| Compound | Space group | Case | Method | Result | experimental value |
|---|---|---|---|---|---|
| B$_4$N$_3$P | Pm | - | LAK | effective mass of electrons 0.45 m_e | - |
| HgIn4As4S | R3m | on the lattice of HgIn4P4S | DFT (r2SCAN) | theoretical direct gap E$_g$,dir 0.281 eV | - |
| silver aluminum disulfide | R$\bar{3}$m | - | B1WC | theoretical electronic band gap 2.63 eV | AgAlS2 (I-42d): band gap 3.19 eV (single crystal, 300 K, thermoreflectance) |
| Zr2RuIn | P4/mmm | - | hybrid DFT (HSE06) | V/N 19.8 Å^3/atom | - |